First-principles data

[MS-B86bl] Mn5Ru (space group P-62m): DOS near E_F (about ±0.2 eV) = 1.208 states/eV per atom
[HSE06] tetragonal BaPRu2Sb (space group I4mm, No. 107), lattice parameters set to BaRu2AsP values: elastic constant C33 = 97.49 GPa, elastic constant C44 = 53.81 GPa, ν_H = 0.291, isotropic aggregate V_P = 4.706 km/s, transverse elastic wave velocity in the polycrystal = 2.555 km/s, Debye temperature from elastic wave velocities = 310.8 K
[r²SCAN] MgCu2GeTe4 (space group Amm2): average volume per atom = 28.7 Å3/atom
[LDA] trigonal F2O6PtS2 (space group P-3, No. 147): E_form = -1.25 eV per atom
[GGA-PBEsol] double perovskite Ba2INaO6 (remark: doubtful): harmonic mean of the directional hole effective masses = 1.728 m_0
[r²SCAN] monoclinic Cd3Te4Zn (space group C2/m, No. 12): average volume per atom = 27.7 Å3/atom
[r²SCAN] trigonal Ba2Fe3O9Sr (space group P-3m1, No. 164), strained +0.75% in shear between [11-20] and [1-100] (remark: doubtful: the cell's symmetry or starting geometry may have kept it from a lower structure): min. Fe–1NN distance = 1.941 angstrom, distance from iron to the furthest atom in its first coordination sphere = 1.965 angstrom
[GGA-PBEsol] famatinite-type Cu3SbSe4, -1.5% (110) biaxial strain: average volume per atom = 21.9 Å3/atom [experimental value: unstrained Cu3SbSe4 (I-42m): volume 22.59 Å³/atom (diffraction)]
[r2SCAN+rVV10] monoclinic Se5Te3Zn8 (space group Cm, No. 8): average volume per atom = 24.8 Å3/atom
[WC] trigonal Co2Mo3NiSi3 (space group P3m1, No. 156), under uniaxial strain of +1% in the [1-100] direction: DOS near E_F (about ±0.2 eV) = 0.597 states/eV per atom
[r2SCAN+D3(BJ)] tetragonal Bi4Cl2Ru (space group I4/m, No. 87) (remark: doubtful): harmonic mean of the directional hole effective masses = 2.429 m_0
[HSE12s] rhombohedral HfS6VZr (space group R3, No. 146): computed E_g = 0.00 eV
[HSE06] tetragonal NiV (space group P4/mmm, No. 123): elastic constant C13 = 149.2 GPa, elastic constant C33 = 392.6 GPa, elastic constant C44 = 133.1 GPa, ν_H = 0.322, isotropic aggregate V_P = 6.661 km/s, transverse elastic wave velocity in the polycrystal = 3.413 km/s
[HSE06+D3(BJ)] trigonal Hf2S5Se3Ta2 (space group P3m1, No. 156), pressure: 6 GPa: computed E_g = 0.00 eV
[HSE06] trigonal O9Pb3SrTa2 (space group P-3m1, No. 164), lattice parameters set to Ba3SrTa2O9 values: computed E_g^dir = 3.794 eV
[GGA-PBEsol] MoZrTi2O8 (space group P422), at 4.5 GPa: DOS near E_F (about ±0.4 eV) = 0.237 states/eV per atom, spin polarization near E_F = 43.08 %, maximum atom-resolved spin moment = 1.502 Bohr magnetons
[GGA-PBEsol] TiFe3Ga2 (space group P4/mmm): average volume per atom = 12.1 Å3/atom
[rMS-RPBEl] tetragonal CoIrNb6 (space group I4/mmm, No. 139): DOS near E_F (about ±0.2 eV) = 0.962 states/eV per atom
[HSE06] cubic AlN (aluminium nitride) (space group F-43m, No. 216), strained +4.5% in shear between [110] and [001]: computed E_g^dir = 5.359 eV, harmonic mean of the directional hole effective masses = 0.680 m_0, E_strained − E_unstrained = 12.87 meV/atom, shearing stress = 8.816 GPa [experimental value: AlN (F-43m): smallest direct gap 5.93 eV (film, spectroscopic ellipsometry)]
[HSE06] SrZnO2 (space group R-3m), +2% biaxial strain in the (10-10) plane, other dimensions held: effective mass of electrons = 0.51 m_0
[r2SCAN+D3(BJ)] CdI2-type hafnium(IV) telluride: average volume per atom = 30.7 Å3/atom
[MACE-MPA-0 (machine-learned potential)] rhombohedral Cu3Mo3Ru2 (space group R32, No. 155): E_form = 0.25 eV per atom
[rVV10] triclinic C6H23N3NiO7Te (space group P-1, No. 2): average volume per atom = 8.7 Å3/atom
[HSE06] rhombohedral HgMg3S5Zn (space group R3m, No. 160): cell parameter a = 4.007 angstrom, lattice parameter c = 49.06 angstrom, ρ = 3.646 g/cm^3, average distance from each atom to its closest neighbor = 2.431 angstrom
[HSE06] HfPt2Se5Te (space group P3m1), on the lattice of VPt2Se5Te: DOS near E_F (about ±0.2 eV) = 0.075 states/eV per atom
[mBJ] trigonal Mg3N2 (trimagnesium dinitride) (space group P-3m1, No. 164): computed E_g^dir = 2.992 eV [experimental value: Mg3N2 (Ia-3): band gap 2.8 eV]
[SevenNet-0 (machine-learned potential)] tetragonal Mg4RbSb3 (space group P4/mmm, No. 123), under uniaxial strain of +1% in the [001] direction: E_strained − E_unstrained = 0.181 meV/atom, σ_uniaxial (tensile > 0) = 0.166 GPa
[RPA@r2SCAN] rhombohedral AuScSe2 (space group R-3m, No. 166): E_form = -0.95 eV per atom
[MACE-MPA-0 (machine-learned potential)] Ba3FeSn2O9 (space group P-3m1), at 5 GPa: average volume per atom = 13.7 Å3/atom
[r²SCAN] BaYMn4P4 (space group P4/mmm), at 4.5 GPa (remark: doubtful): M_orb for the most magnetic atomic species = 0.023 Bohr magnetons
[EAM (force field)] orthorhombic Fe3Ni7PdPt (space group Fmmm, No. 69), Fmmm ordered phase, 80% dissimilar pairs: average volume per atom = 11.6 Å3/atom
[HISS] Ru2N (space group I41/amd): DOS near E_F (about ±0.2 eV) = 0.669 states/eV per atom